PBEsol predicts that wurtzite BeS has a calculated band gap of 3.45 eV. Experimentally, BeS (F-43m) has a band gap of 5.5 eV. PET-OMAD-S (machine-learned potential) predicts that fluorite-type NiSi2 has a volume of 13.1 Å³/atom. In the lab, NiSi2 (Fm-3m) shows a volume of 13.17 Å³/atom (diffraction). LDA gives cubic Mg2Si a volume of 20.4 Å³/atom. As measured, it has a volume of 21.22 Å³/atom (diffraction). r²SCAN gives ordered Cs0.5K0.5HF2 (I422) a hole conductivity effective mass (directional harmonic mean) of 3.019 m₀. PBEsol gives NiAs-type SnCu (+1.2% equibiaxial strain in (0001)) a D(E) averaged from about 0.2 eV below to about 0.2 eV above EF of 0.315 states/eV per atom, an avg. Fermi velocity vF of 11.31 10⁵ m/s, a Drude plasma energy ħω_p averaged over directions of 8.181 eV, an ab-plane unscreened plasma frequency of 8.505 eV, a c-axis Drude plasma frequency of 7.489 eV and a ρ0λ averaged over transport directions of 9.017 10⁻¹⁶ Ω m². PBE gives omeiite (OsAs2) (Pnnm) (remark: doubtful) an electron effective mass of 0.30 m₀. r²SCAN gives RbScS2 (R-3m) (remark: doubtful: it includes the strain energy of another functional's geometry) a ΔEf of -2.03 eV/atom. PBE predicts that TaMo (P4/nmm) (using the WMo cell parameters) has a D(E) averaged from about 0.2 eV below to about 0.2 eV above EF of 0.566 states/eV per atom and an avg. Fermi velocity vF of 7.596 10⁵ m/s. PET-OMAD-S (machine-learned potential) predicts that CaLa (P4/mmm) has a volume of 37.6 Å³/atom. r²SCAN gives CoNiSi4 (P4/mmm) a volume of 12.6 Å³/atom. revPBE gives rock-salt RbBr (Fm-3m) a volume of 44.5 Å³/atom. Experimentally, RbBr (Fm-3m) has a volume of 40.65 Å³/atom (diffraction). r²SCAN predicts that hcp Sc (P63/mmc) has a volume of 24.9 Å³/atom. Experiment gives Sc (P63/mmc) a volume of 24.81 Å³/atom (diffraction).